compound & symmetry & case & method & result & expt. \\
\hline
MoReS2Se2 & Cm & - & vdW-DF-cx & electronic density of states near the Fermi level (within about 0.2 eV) 0.426 states/eV per atom & - \\
Fe3Si & Fm-3m & (110) surface, 9.9 Å film & DFT (PBE) & total magnetic moment per atom 1.42 μ_B/atom & - \\
AlCo & P4/mmm & - & PET-OMat-S (machine-learned potential) & modulus of rigidity (Hill average) 101.7 GPa; Hill-averaged Young's modulus 255.8 GPa; Poisson's ratio (Hill) 0.258; longitudinal sound velocity vl (polycrystalline) 7.116 km/s; polycrystalline transverse sound velocity 4.064 km/s; Debye temperature from elastic constants 594.1 K & AlCo (Pm-3m): Debye temperature = 630 K (calorimetric, adiabatic low-temperature calorimetry); AlCo (B2, Pm-3m): Young's modulus = 300 GPa (250 K) \\
InGaS2 & P3m1 & - & HSE06 hybrid DFT & computed electronic band gap 1.87 eV & - \\
In2GaAs2Sb & P-3m1 & under -0.8% of biaxial strain in the (0001) plane (on the ordered crystal's own axes) & DFT (PBE) & lattice constant a 3.965 Å; c 10.52 Å & - \\
NbTi3C4 & R-3m & phosphorus dopant on a carbon site (next to 3 Nb and 3 Ti), 25% P & r2SCAN meta-GGA & electronic density of states near the Fermi level (within about 0.4 eV) 0.323 states/eV per atom & - \\
orthorhombic TiNiSi & Pnma & (100) face, 9.1 Å film & r2SCAN meta-GGA & E_vac − EF 4.77 eV & - \\
zinc-blende InSb & F-43m & (110) surface, 13.7 Å film & HSE06 hybrid DFT & E_vac − E_VBM 4.88 eV & ionisation energy = 4.84 eV (single crystal, (110) face, 1x1 surface) \\